Compound  Space group  System  Functional  Result  lab value
trigonal Br2 Cl1 Tl3  P-3m1  -  LDA  theoretical lowest direct band-gap energy E_dir 1.680 eV  -
rhombohedral Al2 B2 Ga1 Sb5  R3m  uniaxial [0001] strain of -1.5%  r²SCAN0  theoretical lowest direct band-gap energy E_dir 0.983 eV; strain-induced change in total energy 2.599 meV atom⁻¹; axial stress under uniaxial loading (tensile positive) -2.321 GPa  -
monoclinic Cd2 K2 S4 Sr1  C2/m  -  r²SCAN+SOC  theoretical lowest direct band-gap energy E_dir 2.099 eV  -
monoclinic O5 Sc2 Sr2  C2/m  under 5 GPa  evGW0@r²SCAN  theoretical lowest direct band-gap energy E_dir 5.684 eV  -
CaO2  Pna21  -1% biaxial strain in the (001) plane  HSE06  theoretical lowest direct band-gap energy E_dir 5.859 eV  -
LaIrH6  R-3m  -  r²SCAN+D3(BJ)  theoretical lowest direct band-gap energy E_dir 3.360 eV  -
orthorhombic ordered Zn₀.₅Cd₀.₅At₂  P222₁  shear strain of +3.6% between the [010] and [001] directions  HSE06  theoretical lowest direct band-gap energy E_dir 2.637 eV; strain-induced change in total energy 1.234 meV atom⁻¹; τ 0.241 GPa  -
triclinic ordered AgIn₀.₅Al₀.₅SSe  P1  -  evGW0@PBEsol  theoretical lowest direct band-gap energy E_dir 1.805 eV  -
cubic ordered Sc₀.₇₅Al₀.₂₅N  Pm-3m  under biaxial strain of +4.5% in the (001) plane  HSE12s  theoretical lowest direct band-gap energy E_dir 1.582 eV  -
tetragonal Ca1 O4 Zn3  P-4m2  -  PBE0  theoretical lowest direct band-gap energy E_dir 3.576 eV  -
trigonal Ag1 S1 Tl1  P3m1  keeping the KTlS lattice  N12-SX  theoretical lowest direct band-gap energy E_dir 0.887 eV  -
triclinic S3 Se3 Sn1 Zr2  P1  -  HSE06+D3(BJ)  theoretical lowest direct band-gap energy E_dir 0.990 eV; hole conductivity effective mass (directional harmonic mean) 0.490 m₀  -
AlGeP  R3m  -  r2SCAN  theoretical lowest direct band-gap energy E_dir 1.425 eV  -
rhombohedral Pb3 Se2 Te2 Zn1  R3m  -  GW (G0W0 from r²SCAN)  theoretical lowest direct band-gap energy E_dir 1.040 eV  -
tetragonal Br1 Cl3 Cs1 Mg1 Rb1  I4mm  under biaxial strain of +3% in the (001) plane  PBEsol  theoretical lowest direct band-gap energy E_dir 4.512 eV  -
rhombohedral ordered Cd₀.₅Zn₀.₅In₂O₄  R3m  +1.6% biaxial strain parallel to (0001), zero out-of-plane strain  HSE06  theoretical lowest direct band-gap energy E_dir 1.981 eV; ⟨σ∥⟩ (tension positive) 5.467 GPa  -
monoclinic F1 I2 K1 Sn1  P2₁/m  under biaxial strain of +3% in the (001) plane  GW (G0W0 from r²SCAN)  theoretical lowest direct band-gap energy E_dir 3.883 eV  -
InAl7N5AsP2  Pm  -  HSE06  theoretical lowest direct band-gap energy E_dir 0.342 eV  -
cubic BaZrO₃  -  shear strain of +4.5% between the [110] and [001] directions  SG4  theoretical lowest direct band-gap energy E_dir 3.113 eV  unstrained BaZrO3 (cubic perovskite, Pm-3m): smallest direct gap 4.86 eV (UV-visible transmittance)
In2AlP2As  P3m1  -3% biaxial strain in the (0001) plane  HSE06  theoretical lowest direct band-gap energy E_dir 1.863 eV  -
TaNO  C2/m  +2.4% biaxial strain in the (100) plane, other dimensions held  HSE06  theoretical lowest direct band-gap energy E_dir 3.323 eV  unstrained TaNO (C2/m): smallest direct gap 2.59 eV (powder, optical)
monoclinic ordered BaYAgSe₀.₅S₂.₅  Cm  -  HSE06  theoretical lowest direct band-gap energy E_dir 2.022 eV  -
cubic H6 Ir1 K2 Na1  Fm-3m  -  DSH  theoretical lowest direct band-gap energy E_dir 5.925 eV  -
rhombohedral ordered In₀.₇₅Ga₀.₂₅Se  R3m  uniaxial [11-20] strain of +0.8%  HSE06+D3(BJ)  theoretical lowest direct band-gap energy E_dir 1.044 eV; strain-induced change in total energy 0.363 meV atom⁻¹; axial stress under uniaxial loading (tensile positive) 0.530 GPa  -
rhombohedral Au1 O2 Rh1  R-3m  keeping the AuCoO₂ lattice  WC  theoretical lowest direct band-gap energy E_dir 1.025 eV  -
tetragonal Ba1 O6 Ta2  P4/mmm  -  LC-ωPBE  theoretical lowest direct band-gap energy E_dir 9.309 eV  Ba1 O6 Ta2 (tetragonal, P4/mbm): band gap 3.8 eV
GaBr  C2/m  -  M08-SO  theoretical lowest direct band-gap energy E_dir 2.836 eV  -
orthorhombic ordered Ba₀.₇₅Sr₀.₂₅HfO₃  Amm2  under biaxial strain of +3.6% in the (001) plane  LDA  theoretical lowest direct band-gap energy E_dir 3.314 eV  -
monoclinic Nb1 O4 Y1  P2/c  -  SOGGA  theoretical lowest direct band-gap energy E_dir 3.731 eV  Nb1 O4 Y1 (monoclinic fergusonite, C2/c): band gap 4.56 eV (powder, 300 K, diffuse reflectance)
wurtzite ZnTe  P63mc  -  MS0  theoretical lowest direct band-gap energy E_dir 1.526 eV  ZnTe (P63mc): band gap 2.3 eV (nanostructure, micro-photoluminescence of single nanowires at room temperature)
cubic BaF₂  Fm-3m  +1.6% biaxial strain parallel to (110), zero out-of-plane strain  LMBJ  theoretical lowest direct band-gap energy E_dir 9.990 eV  unstrained BaF2 (fluorite, Fm-3m): smallest direct gap 11.0 eV (single crystal, Γ15-Γ1 interband transition, above exciton peak, reflection spectra)
monoclinic Bi1 Sb2 Sc1 Se2 Te4  Pm  +1.5% biaxial strain parallel to (010), zero out-of-plane strain  DD-RSH-CAM  theoretical lowest direct band-gap energy E_dir 1.154 eV  -